DFT results

Compound & Space group & Theory & Electronic band gap E$_{g}$ at the r²SCAN+SOC level [eV] & measured \\
\hline
Ca$_{2}$OsH$_{6}$ & Fm-3m & r2SCAN with spin-orbit coupling & 2.94 & - \\
RbIO3 & I-43m & r2SCAN with spin-orbit coupling & 2.96 & RbIO3 (R3m): band gap = 4.0 eV (powder) \\
Ra$_{2}$ZnP$_{2}$ & Ibam & r2SCAN with spin-orbit coupling & 0.98 & - \\